First-principles data

r2SCAN meta-GGA run on AlB2-type zirconium boride, under biaxial strain of -0.5% in the (10-10) plane finished: unit-cell parameter c = 3.535 Å, density = 6.125 g/cm^3, mean nearest-neighbor separation = 2.061 Å, shortest Zr–neighbor distance in the first coordination shell = 2.539 Å, maximum distance from Zr to its first-shell neighbors = 2.544 Å, strain along the (10-10) plane normal = 0.149 %; vs experiment: unstrained ZrB2 (P6/mmm): a = 3.167, c = 3.529 Å, density 6.09 g/cm³ (X-ray density)
MACE-MPA-0 (machine-learned potential) run on 15R-zinc monosulfide [R3m] finished: mean atomic volume = 20.3 Å³ per atom; vs experiment: volume 19.85 Å³/atom (15-layer polytype, diffraction)
r2SCAN+D3(BJ) run on carbon dioxide [R-3c], under 1 GPa finished: unit-cell parameter c = 11.78 Å, density = 1.896 g/cm^3, mean nearest-neighbor separation = 1.159 Å, shortest O–neighbor distance in the first coordination shell = 1.159 Å, maximum distance from O to its first-shell neighbors = 1.160 Å; vs experiment: CO2 (solid, Pa-3) at ambient pressure: density 1.53 g/cm³ (solid)
r2SCAN meta-GGA run on ZnAlAsS [R3m], under biaxial strain of -2.4% in the (0001) plane finished: E(ε) − E(0) = 13.36 meV per atom, average in-plane stress (tensile positive) = -4.263 GPa
r2SCAN meta-GGA run on In2GaAl2N5 [R3m], +2% uniaxial deformation along [1-100], cell otherwise fixed finished: E(ε) − E(0) = 4.634 meV per atom, uniaxial normal stress (compression negative) = 5.812 GPa
r2SCAN meta-GGA run on SnPbGeTe3 [Cc] finished: calculated energy gap = 0.73 eV
HSEsol run on Ba2Rh2Zn [R-3m] finished: calculated energy gap = 0.00 eV
r2SCAN meta-GGA run on WIn2AsO8 [Cmmm], on the lattice of WIn2SbO8 finished: mean nearest-neighbor separation = 1.969 Å, average distance from the As site to its 6 nearest neighbors = 1.998 Å
PET-OMAD-S (machine-learned potential) run on Ti6AgSb2 [P-62m] finished: C44 = 65.96 GPa, isotropic Poisson ratio (VRH) = 0.328, polycrystalline longitudinal elastic wave velocity vl = 5.255 km s⁻¹, shear sound speed (polycrystalline) = 2.660 km s⁻¹, Debye temperature from elastic constants = 339.6 K
DFT (PBEsol) run on SrEuCu2As2 [P-3m1] finished: C13 = 39.52 GPa, C33 = 89.56 GPa, C44 = 42.82 GPa, largest single-site spin moment (m_max) = 6.778 μ_B, isotropic Poisson ratio (VRH) = 0.226, polycrystalline longitudinal elastic wave velocity vl = 4.394 km s⁻¹
DFT (PBEsol) run on SrAgSCl [P4/nmm], -1.2% uniaxial strain along [001] finished: lowest zone-centre optic mode frequency (negative when imaginary) = 41.53 cm-1
r2SCAN meta-GGA run on LaGaAl3 [I4mm] finished: ab-plane electron-phonon resistivity at 300 K = 24.87 micro-ohm cm, ρc (phonon-limited, 300 K) = 16.45 micro-ohm cm, electron-phonon coupling strength λ = 0.484, electronic mean free path ℓ at 300 K = 6.728 nm
r2SCAN meta-GGA run on VW2NbSi8 [P4/mmm] finished: density = 7.548 g/cm^3, mean nearest-neighbor separation = 2.578 Å, a-axis lattice constant = 3.203 Å, unit-cell parameter c = 15.79 Å, average distance from the Nb site to its 10 nearest neighbors = 2.668 Å
SOGGA run on MgPt2In [P4/mmm] finished: E_form = -0.66 eV/atom
HSE06 hybrid DFT run on zinc tin diarsenide [I-42d], same cell size and shape as ZnSnP2 finished: calculated energy gap = 1.29 eV; vs experiment: unstrained ZnSnAs2 (I-42d): band gap 0.67 eV
HSE06 hybrid DFT run on InAlB2As4 [Pmm2] finished: calculated energy gap = 0.80 eV
r2SCAN meta-GGA run on spinel trisilicon tetranitride, sheared by +1.8% between the [001] and [110] axes finished: static dielectric constant ε0 = 12.0; vs experiment: unstrained Si3N4 (phase not stated): static permittivity 7 (298 K)
HSE06 hybrid DFT run on V3CrMo [Cmcm] finished: mean atomic volume = 13.1 Å³ per atom
DFT (PBEsol) run on Pb4Hg2Se4TeS [Cm] finished: mean atomic volume = 32.9 Å³ per atom
HSE06+D3(BJ) run on SOBr2 [P2_1/m] (remark: without LO-TO splitting) finished: maximum zone-center phonon frequency (no LO-TO splitting) = 1255 cm-1
r2SCAN meta-GGA run on SrCaSb4 [P-1] (remark: without LO-TO splitting) finished: maximum zone-center phonon frequency (no LO-TO splitting) = 173 cm-1
Stillinger-Weber (force field) run on CdHg3S3Se [R3m] finished: mean atomic volume = 25.8 Å³ per atom
r2SCAN meta-GGA run on chalcostibite CuSbS2 [Pnma], +3.6% uniaxial strain along [100] finished: mean atomic volume = 21.4 Å³ per atom; vs experiment: unstrained CuSbS2 (Pnma): volume 20.69 Å³/atom (diffraction)
r2SCAN meta-GGA run on Rb5AuI4 [I4/mmm], +1.5% biaxial strain in the (001) plane finished: lowest zone-centre optic mode frequency (negative when imaginary) = 13.79 cm-1, average ε∞ = 2.752, isotropically averaged refractive index n(λ → ∞) = 1.659, optical anisotropy Δn (ne − no) = 0.000
HSE06 hybrid DFT run on CoPt4 [I4/m] finished: N(E) within ~0.4 eV of EF = 0.456 states/eV per atom, spin polarisation near the Fermi level = -31.52 %, largest single-site spin moment (m_max) = 2.508 μ_B
evGW0@PBEsol run on YSeO3F [P2_1/m], +1.5% uniaxial deformation along [100] finished: calculated Eg^dir = 6.844 eV
r2SCAN+rVV10 run on CdI2-type silicon(IV) sulfide, +1% uniaxial deformation along [11-20] finished: E(ε) − E(0) = 1.082 meV per atom, uniaxial normal stress (compression negative) = 1.990 GPa
WC run on Zr2ZnGa3 [R-3m] (remark: doubtful: it includes the strain energy of another functional's geometry) finished: E_form = -0.57 eV/atom
HSE06 hybrid DFT run on HfZrGe2O8 [I-4m2], -0.8% biaxial strain in the (100) plane finished: calculated Eg^dir = 6.430 eV
MACE-MPA-0 (machine-learned potential) run on Mg5CdHfO8 [Immm] finished: isotropic shear modulus μ (Hill approximation) = 69.73 GPa, Hill Young's modulus EH = 175.6 GPa, ω_max(Γ) of the simulation cell = 645.1 cm-1, excess enthalpy over a mechanical mixture of Fm-3m Mg6HfO8 and Fm-3m Cd6HfO8 = 23.67 meV per atom, isotropic Poisson ratio (VRH) = 0.259, polycrystalline longitudinal elastic wave velocity vl = 6.403 km s⁻¹
r2SCAN meta-GGA run on V4ZnAlN2 [P-6m2] finished: E_form = -0.82 eV/atom
SCAN0 run on K3La3S3TeSe2 [Cm] (remark: doubtful: it includes the strain energy of another functional's geometry) finished: excess enthalpy over a mechanical mixture of R3m KLaSSe and R3m KLaSTe = 4.247 meV per atom